At the LDA level, alpha-germanium monosulfide shows a calculated smallest direct gap of 1.047 eV. As measured, it has a smallest direct gap of 1.6 eV (single crystal, room-temperature absorption).

According to PBEsol, ZrSiC2 (space group No. 160) has a calculated smallest direct gap of 0.970 eV.

At the optB88-vdW level, 3R-molybdenum disulphide (space group No. 160) shows a calculated smallest direct gap of 1.650 eV.

At the PBE0 level, Zn2SSe (space group No. 115) shows a calculated smallest direct gap of 3.267 eV.

At the r2SCAN level, ZnCdMgO3 (space group No. 8) (+1.5% (001) biaxial strain, out-of-plane dimension fixed) shows a calculated smallest direct gap of 1.220 eV.

At the r2SCAN+D3(BJ)-ATM level, Sn2CdO3 (space group No. 12) (ε = +2.4% along [010], all other strain components zero) shows a calculated smallest direct gap of 1.989 eV.

According to LAK, Zn6SSe5 (space group No. 156) has a calculated smallest direct gap of 2.231 eV.

According to B3LYP, lithium fluoride has a calculated smallest direct gap of 12.07 eV. Experimentally, it has a band gap of 14.2 eV (bulk).

At the PBE0 level, Al2PAs (space group No. 160) shows a calculated smallest direct gap of 3.611 eV.

At the HSE06 level, Mg4BaSrSb4 (space group No. 10) shows a calculated smallest direct gap of 1.432 eV.

At the PBE level, AlGaSb2 (space group No. 26) (applied [100]–[010] shear of +3.6%) shows a calculated smallest direct gap of 0.244 eV.

According to HSE06, Ga2PAs (space group No. 156) has a calculated smallest direct gap of 2.009 eV. In experiments on GaP0.5As0.5 (alloy, F-43m), the smallest direct gap is 2.04 eV (polycrystal, 1e+17 carriers per cm³, 300 K, electroreflectance).